Calculated properties

Cs3BiCl6 (space group P21/c) was studied in r2SCAN+rVV10, where its V/N equals 38 A^3/atom. Experiment gives Cs3BiCl6 (C2/c) a volume of 36.04 Å³/atom (diffraction).